Calculated properties

crystal & symmetry & system & measured & theory & remark & mean atomic volume [Å³ per atom] \\
\hline
rock salt NbC & Fm3̄m & (001) plane strained biaxially by +2.25% & unstrained NbC (Fm-3m): volume 11.16 Å³/atom (diffraction) & PET-OMat-S (machine-learned potential) & - & 11.8 \\
tetragonal SnCdO₂ & P4mm & - & - & PBEsol+D3 & - & 16.2 \\
β-brass (ZnCu) & - & - & volume 12.77 Å³/atom (diffraction) & PET-OMat-S (machine-learned potential) & - & 13.0 \\
orthorhombic NbZr₂HfN₄ & Cmmm & - & - & PBEsol & - & 11.4 \\
orthorhombic AlGaInAs₃ & Imm2 & -1% axial strain in the [010] direction & - & PBE & - & 25.4 \\
tetragonal MoCSi & I4mm & (001) plane strained biaxially by +2% & - & PBEsol & - & 11.8 \\
monoclinic Hg₅PbS₆ & Pm & - & - & PBE & - & 28.1 \\
hexagonal Pt₆Ge₂Si & P6̄ & - & - & r2SCAN & - & 15.2 \\
rhombohedral AlGa₂InAs₄ & R3m & -1% axial strain in the [0001] direction & - & PET-MAD-S 1.6 (machine-learned potential) & - & 24.1 \\
cubic GaIn₃P₄ & P4̄3m & - & - & MACE-MPA-0+D3(BJ) (machine-learned potential) & - & 24.5 \\
monoclinic V₂TiZrN₄ & P2/m & (001) plane strained biaxially by -1.2% & - & PBE & doubtful & 9.7 \\
trigonal NbW₃Se₅Te₃ & P3m1 & - & - & LDA & - & 21.7 \\